compound & symmetry & system & theory & remark & volume [Å³ per atom] & experiment \\
\hline
delafossite CuLaO2 & R-3m & - & GGA-PBEsol & - & 18 & volume = 18.10 Å³/atom (diffraction) \\
hexagonal magnesium diboride & - & -1.6% biaxial strain parallel to (112̄0) & GGA-PBEsol & - & 9 & unstrained MgB2 (P6/mmm): volume = 9.68 Å³/atom (diffraction) \\
B2 C2 Y1 & P4/mbm & - & PET-OMAD-S (machine-learned potential) & - & 10 & - \\
B32 LiGa & - & -3% biaxial strain parallel to (001) & MACE-MPA-0 (machine-learned potential) & - & 15 & unstrained LiGa (Fd-3m): volume = 14.54 Å³/atom (diffraction) \\
Sn4Te3Se & Pm-3m & - & PET-OMAD-S (machine-learned potential) & - & 30 & - \\
B1 Ge1 Li1 O4 & I4̄ & - & r2SCAN+D3(BJ) & - & 10 & volume = 9.99 Å³/atom (diffraction) \\
Ir1 Li1 & P6̄m2 & - & vdW-DF-cx & - & 13 & volume = 13.36 Å³/atom (diffraction) \\
C1 Ge2 Si1 & P4̄m2 & - & r2SCAN meta-GGA & - & 16 & - \\
alpha-aluminum hydride & - & P = 1.5 GPa & GGA-PBE & - & 8 & AlH3 (Pnnm) at ambient pressure: volume = 9.52 Å³/atom (293 K, diffraction) \\
V2MoB6 & R-3m & - & GGA-PBEsol & - & 8 & - \\
Ge2 Si2 Ta1 W1 & P4mm & - & DFT-LDA & - & 14 & - \\
KNa3O2 & Pn-3m & - & PET-OMAD-S (machine-learned potential) & - & 16 & - \\
Si1 Ti1 Zr1 & R3m & - & GGA-PBE & - & 20 & - \\
ordered Na₀.₂₅Li₀.₇₅Cl & Pm3̄m & - & GGA-PBE & - & 19 & - \\
Al3 As1 P2 & I4̄m2 & - & GGA-PBEsol & - & 21 & - \\
perovskite barium stannate & - & - & GGA-PBE & - & 15 & volume = 13.87 Å³/atom (diffraction) \\
rock-salt lithium fluoride & - & -2% biaxial strain parallel to (111) & PET-MAD-S 1.6 (machine-learned potential) & - & 8 & unstrained LiF (Fm-3m): volume = 8.17 Å³/atom (diffraction) \\
α-hafnium & - & - & GGA-PBE & - & 22 & volume = 22.38 Å³/atom (diffraction) \\
ZrP₂ (zirconium diphosphide) & P6/mmm & - & r2SCAN+SOC & - & 16 & ZrP2 (Pnma): volume = 16.69 Å³/atom (diffraction) \\
zinc-blende SiGe & F-43m & -1% biaxial strain in the (001) plane & BLYP & - & 23 & - \\
body-centered cubic rubidium & - & -0.8% biaxial strain parallel to (001) & r2SCAN meta-GGA & doubtful: the k-mesh, or the interpolation on it, may be too coarse & 95 & unstrained Rb (Im-3m): volume = 88.37 Å³/atom (77 K, diffraction) \\
hexagonal titanium diboride & - & uniaxially strained by +2.4% along [11̄00] & r2SCAN meta-GGA & - & 9 & unstrained TiB2 (P6/mmm): volume = 8.55 Å³/atom (diffraction) \\
zinc-blende BeSe & F-43m & -1.2% uniaxial strain along [110] & MACE-MPA-0 (machine-learned potential) & - & 18 & - \\
B2 HfOs & - & - & PET-OMAD-S (machine-learned potential) & - & 17 & volume = 16.99 Å³/atom (diffraction) \\